Calculated properties

Calculations on In substituting for Zn in SnZnTe2 (R3m) (1 in 7) with r²SCAN+D3(BJ) yield a unit-cell parameter a of 4.276 angstrom, a lattice parameter c of 25.30 angstrom, an average nearest-neighbor distance at the 4-coordinate dopant site of 2.800 angstrom and a relative variation of the volume per atom of 1.411 %.
Calculations on a Cd$_\text{Ga}$ center in GaGe$_{2}$SbTe$_{5}$ (P3m1, #156) (1/4 substitution) with rev-vdW-DF2 yield a unit-cell parameter a of 4.209 angstrom, a lattice parameter c of 16.72 angstrom, an average nearest-neighbor distance at the 6-coordinate dopant site of 3.004 angstrom and a relative variation of the volume per atom of 0.756 %.
Calculations on a Sn$_\text{Ga}$ center (site 5 of 8) in As$_{7}$Ga$_{8}$P (Pm, #6) (with 12.5% tin) with DFT-PBE yield a unit-cell parameter a of 7.137 angstrom, a unit-cell edge length b of 4.113 angstrom, a lattice parameter c of 13.61 angstrom, an average nearest-neighbor distance at the 4-coordinate dopant site of 2.655 angstrom and a relative variation of the volume per atom of 5.233 %.
Calculations on a P$_\text{As}$ center (site 1 of 2) in TiP-type zirconium monoarsenide (with 6.25% phosphorus) with DFT-PBE yield a unit-cell parameter a of 3.827 angstrom, a lattice parameter c of 12.92 angstrom, an average nearest-neighbor distance at the 6-coordinate dopant site of 2.579 angstrom and a relative variation of the volume per atom of -0.641 %.
Calculations on a Si$_\text{P}$ center in Al$_{2}$NP (P3m1, #156) (with 11.1% silicon) with DFT-PBEsol yield a unit-cell parameter a of 3.434 angstrom, a lattice parameter c of 5.877 angstrom, an average nearest-neighbor distance at the 4-coordinate dopant site of 2.351 angstrom and a relative variation of the volume per atom of -0.046 %.
With DFT-PBE, we obtain for O$_{6}$Si$_{2}$Sn (C2, #5) a unit-cell parameter a of 9.363 angstrom, a unit-cell edge length b of 4.964 angstrom, a lattice parameter c of 5.765 angstrom, a density ρ of 3.358 g/cm³, a mean NN distance of 1.669 angstrom and a Sn–neighbour distance averaged over the 4 closest atoms of 1.952 angstrom.
When LaRhGe3 (I4mm) is measured, a = 4.42, c = 10.046 Å (300 K, neutron powder diffraction). Calculations on LaRhGe3 (I4mm) with DFT-PBE yield a unit-cell parameter a of 4.462 angstrom, a lattice parameter c of 10.17 angstrom, a density ρ of 7.543 g/cm³, a mean NN distance of 2.605 angstrom and a smallest interatomic separation of 2.421 angstrom.
With rev-vdW-DF2, we obtain for a Co$_\text{V}$ center in vanadium(III) oxychloride (VOCl) (Pmmn, #59) (with 25% cobalt) a unit-cell parameter a of 3.324 angstrom, a unit-cell edge length b of 3.736 angstrom, a lattice parameter c of 7.697 angstrom, an average nearest-neighbor distance at the 6-coordinate dopant site of 2.227 angstrom and a relative variation of the volume per atom of -1.566 %.
With DFT-PBEsol, we obtain for GaInN$_{4}$Sc$_{2}$ (P4/mmm, #123) a unit-cell parameter a of 3.167 angstrom, a lattice parameter c of 8.964 angstrom, a density ρ of 6.104 g/cm³, a mean NN distance of 2.148 angstrom and a smallest interatomic separation of 2.104 angstrom.
Calculations on GaN$_{2}$OP (Cm, #8) with DFT-PBEsol yield a unit-cell parameter a of 5.346 angstrom, a unit-cell edge length b of 8.798 angstrom, a lattice parameter c of 5.040 angstrom, a density ρ of 4.056 g/cm³, a mean NN distance of 1.656 angstrom and a ∠(a, c) of the conventional cell of 91.31 degrees.
With DFT (r2SCAN), we obtain for Pb substituting for Zr (3-fold site) in ZrMoN2 (P-6) (16.7% Pb) a unit-cell parameter a of 5.339 angstrom, a lattice parameter c of 5.797 angstrom, an average nearest-neighbor distance at the 3-coordinate dopant site of 2.421 angstrom and a relative variation of the volume per atom of 2.262 %.
Calculations on a B$_\text{C}$ center in CGePb$_{2}$ (R3m, #160) (1/7 substitution) with DFT-PBE yield a unit-cell parameter a of 4.101 angstrom, a lattice parameter c of 21.43 angstrom, an average nearest-neighbor distance at the 4-coordinate dopant site of 2.444 angstrom and a relative variation of the volume per atom of -0.288 %.
Experimentally, La2CuO4 (Cmce) has a = 5.352, b = 13.157, c = 5.4 Å (diffraction, on the paper's own axes). Calculations on orthorhombic lanthanum cuprate with DFT-PBE yield a unit-cell parameter a of 5.342 angstrom, a unit-cell edge length b of 13.15 angstrom and a lattice parameter c of 5.579 angstrom.
With DFT-PBEsol, we obtain for NbTi3O8 (C2/m) a unit-cell parameter a of 9.313 angstrom, a unit-cell edge length b of 5.927 angstrom, a lattice parameter c of 4.656 angstrom, a density ρ of 4.710 g/cm³, a mean NN distance of 1.967 angstrom and a ∠(a, c) of the conventional cell of 90.44 degrees.
Calculations on a Cr$_\text{W}$ center in C$_{2}$SiW (R3m, #160) (1/7 substitution) with DFT-PBE yield a unit-cell parameter a of 3.111 angstrom, a lattice parameter c of 16.71 angstrom, an average nearest-neighbor distance at the 4-coordinate dopant site of 2.017 angstrom and a relative variation of the volume per atom of -0.901 %.
Calculations on Zr substituting for Y in Y2Sc3N5 (C2/m) (16.7% Zr) with DFT-PBEsol yield a unit-cell parameter a of 10.29 angstrom, a unit-cell edge length b of 4.626 angstrom, a lattice parameter c of 7.277 angstrom, an average nearest-neighbor distance at the 6-coordinate dopant site of 2.253 angstrom and a relative variation of the volume per atom of -1.653 %.
Calculations on Cd$_{2}$Si$_{2}$Y (P$\bar{3}$m1, #164) with DFT-PBEsol yield a unit-cell parameter a of 4.311 angstrom, a lattice parameter c of 6.717 angstrom, a density ρ of 5.681 g/cm³, a mean NN distance of 2.682 angstrom and a Cd–neighbour distance averaged over the 7 closest atoms of 2.885 angstrom.
With DFT-PBEsol, we obtain for C$_{2}$NbTa (P$\bar{6}$, #174) a unit-cell parameter a of 5.239 angstrom and a lattice parameter c of 6.006 angstrom.
Calculations on Zn substituting for Al in AlBNP (P3m1) (1 in 9) with PBE+D3(BJ) yield a unit-cell parameter a of 3.175 angstrom, a lattice parameter c of 6.377 angstrom, an average nearest-neighbor distance at the 3-coordinate dopant site of 1.929 angstrom and a relative variation of the volume per atom of -0.541 %.
With DFT-PBEsol, we obtain for Al$_{2}$InN$_{5}$Sc$_{2}$ (C2/m, #12) a unit-cell parameter a of 10.11 angstrom, a unit-cell edge length b of 3.097 angstrom and a lattice parameter c of 7.597 angstrom.
With DFT-PBE, we obtain for a Hg$_\text{In}$ center in InPd (P4/mmm, #123) (6.25% Hg doping, +1% biaxial strain in the (001) plane) a unit-cell parameter a of 3.339 angstrom, a lattice parameter c of 3.247 angstrom, an average nearest-neighbor distance at the 8-coordinate dopant site of 2.925 angstrom and a relative variation of the volume per atom of -0.332 %.
In experiments on NiO4Sb2 (P42/mbc), a = 8.35, c = 5.91 Å (Pb3O4 type). With DFT-PBEsol, we obtain for schafarzikite-type NiO$_{4}$Sb$_{2}$ (remark: not the ground state) a unit-cell parameter a of 8.258 angstrom and a lattice parameter c of 5.987 angstrom.
Calculations on a Zn$_\text{Li}$ center (site 1 of 2) in Li$_{2}$NbO$_{6}$Ta (R3, #146) (1/8 substitution) with DFT (r2SCAN) yield a unit-cell parameter a of 5.155 angstrom, a lattice parameter c of 13.87 angstrom, an average nearest-neighbor distance at the 6-coordinate dopant site of 2.155 angstrom and a relative variation of the volume per atom of 1.030 %.
Calculations on an Au$_\text{Hg}$ center in HgMg$_{2}$SeTe$_{2}$ (I$\bar{4}$m2, #119) (1/5 substitution) with DFT-PBEsol yield a unit-cell parameter a of 4.447 angstrom, a lattice parameter c of 18.73 angstrom, an average nearest-neighbor distance at the 4-coordinate dopant site of 2.691 angstrom and a relative variation of the volume per atom of -0.949 %.
Calculations on Al$_{2}$Co$_{3}$Ti (Pmma, #51) with DFT-PBE yield a unit-cell parameter a of 5.787 angstrom, a unit-cell edge length b of 2.917 angstrom and a lattice parameter c of 8.646 angstrom.
Calculations on BaSrTi2O6 (I4mm) with DFT-PBE yield a unit-cell parameter a of 5.607 angstrom, a lattice parameter c of 8.155 angstrom, a density ρ of 5.397 g/cm³, a mean NN distance of 2.082 angstrom and a Ti–neighbour distance averaged over the 5 closest atoms of 1.960 angstrom.
With DFT-PBEsol, we obtain for a Zn$_\text{Ca}$ center in CaPd$_{5}$Se (P4/mmm, #123) (1/4 substitution) a unit-cell parameter a of 4.019 angstrom, a lattice parameter c of 7.038 angstrom, an average nearest-neighbor distance at the 12-coordinate dopant site of 2.784 angstrom and a relative variation of the volume per atom of -2.080 %.
Calculations on VNbO4 (Pmma) with DFT-PBE yield a unit-cell parameter a of 6.152 angstrom, a unit-cell edge length b of 3.972 angstrom and a lattice parameter c of 8.799 angstrom.
With DFT-PBEsol, we obtain for a B$_\text{C}$ center (site 1 of 2) in C$_{2}$GeSi$_{3}$ (P2$_{1}$, #4) (1/8 substitution) a unit-cell parameter a of 4.768 angstrom, a unit-cell edge length b of 4.715 angstrom, a lattice parameter c of 7.541 angstrom, an average nearest-neighbor distance at the 4-coordinate dopant site of 2.009 angstrom and a relative variation of the volume per atom of 1.425 %.
Experimentally, InBF4 (Pnma) has a = 9.173, b = 5.727, c = 7.349 Å (diffraction, on the paper's own axes). Calculations on indium(I) tetrafluoroborate (InBF$_{4}$) (Pnma, #62) with DFT-PBE yield a unit-cell parameter a of 9.262 angstrom, a unit-cell edge length b of 5.794 angstrom and a lattice parameter c of 7.482 angstrom.
Calculations on GaLi$_{3}$SrTe$_{4}$ (P$\bar{4}$3m, #215) with DFT-PBEsol yield a unit-cell parameter a of 6.520 angstrom.
With DFT-PBE, we obtain for CdZn6O7 (C2/m) a unit-cell parameter a of 10.29 angstrom, a unit-cell edge length b of 3.097 angstrom, a lattice parameter c of 9.413 angstrom and a ∠(a, c) of the conventional cell of 95.69 degrees.